Simulation summary

* TlSe-type thallium indium ditelluride: HSE06+D3 formation energy -0.44 eV/atom
* Cs₂W₃O₁₂Te [P6₃, #173]: optB86b-vdW formation energy -2.18 eV/atom
* Sr-åkermanite (strontium magnesium disilicate): rev-vdW-DF2 formation energy -3.14 eV/atom; vs expt.: formation enthalpy = -921.74 kcal/mol (298 K)
* cubic scandium fluoride: HSEsol V/N 16.0 A^3/atom; vs expt.: volume = 16.15 Å³/atom (300 K, diffraction)
* KAg11V4O16 [Pbca], on the r2SCAN structure: G0W0 from r2SCAN calculated energy gap 2.12 eV
* kagome Fe3Sn2 [R-3m]: r²SCAN net spin moment 1.49 Bohr magnetons per atom; vs expt.: net moment = 1.18 μB/atom (roughly, at 5 K)
* nickel niobate (NiNb₂O₆) [Pbcn, #60]: HSE06+D3 (remark: D3 may have made this false) V/N 10.9 A^3/atom; vs expt.: volume = 11.16 Å³/atom (diffraction)
* manganese metagermanate (MnGeO₃) [Pbca, #61]: r2SCANh calculated minimum direct band gap 2.37 eV
* Cu2MnAl Heusler alloy [Fm-3m]: HSE06+D3 V/N 12.8 A^3/atom; vs expt.: volume = 13.17 Å³/atom (diffraction)
* monoclinic cupric oxide [C2/c, #15]: r2SCAN+D4 (remark: without LO-TO splitting) highest Γ-point phonon frequency 621 cm^-1; vs expt.: highest zone-centre phonon = 625 cm⁻¹ (monoclinic (tenorite), powder, 300 K, Raman spectroscopy)
* Na3MoO4Cl [P4/nmm], on the r2SCAN structure: r2SCAN's gap plus its shift to 300 K, by r2SCAN's harmonic phonons, and in part a learned potential's expansion of a structure that it relaxed and DFT didn't calculated energy gap 3.62 eV
* m-gallium telluride: RPBE (remark: it relaxed far from the starting structure; without LO-TO splitting) highest Γ-point phonon frequency 262 cm^-1; vs expt.: highest zone-centre phonon = 283.8 cm⁻¹ (monoclinic, angle-resolved polarized Raman)